Computed values

| Formula | Space group | Case | Theory | Mean atomic volume [Å3/atom] | experimental value |
|---|---|---|---|---|---|
| Mg2O4Zr | Imma | - | PBEsol | 12 | - |
| silver(I) oxide | P4_2/mnm | - | HISS | 16 | Ag2O (Pn-3m): volume 17.50 Å³/atom (diffraction) |
| Au7Ge | Fm-3m | - | r2SCAN+rVV10 | 17 | - |
| C2SeSnV4 | P-6m2 | - | LDA+U | 13 | - |
| hcp Fe | P63/mmc | -0.75% biaxial strain in the (11-20) plane | EAM (force field) | 12 | unstrained Fe (Im-3m): volume 11.73 Å³/atom (diffraction) |
| ordered Sc0.625In0.375N | Immm | - | r2SCAN+D3(BJ)-ATM | 12 | - |
| As4Ga3In4P3 | R3m | +1.5% uniaxial strain along [0001] | PBEsol | 25 | - |
| HfIrCuSn | I-4m2 | - | PBEsol | 16 | - |
| InAlO3 | R3m | -2.4% biaxial strain in the (11-20) plane | PBEsol | 11 | - |
| Al2Fe7 | P-3m1 | at 6 GPa | r2SCAN | 12 | - |
| AgBTe2 | I-42d | - | r2SCAN+rVV10 | 24 | - |
| Na5PS | P4/mmm | - | BEEF-vdW | 23 | - |
| FeNaO3 | R-3 | - | BEEF-vdW | 11 | - |
| CIn4N2O | I-42m | - | PBEsol | 16 | - |
| IrRbTe2 | P6_3/mmc | - | r2SCAN | 30 | - |
| COZr2 | R3m | - | LDA | 12 | - |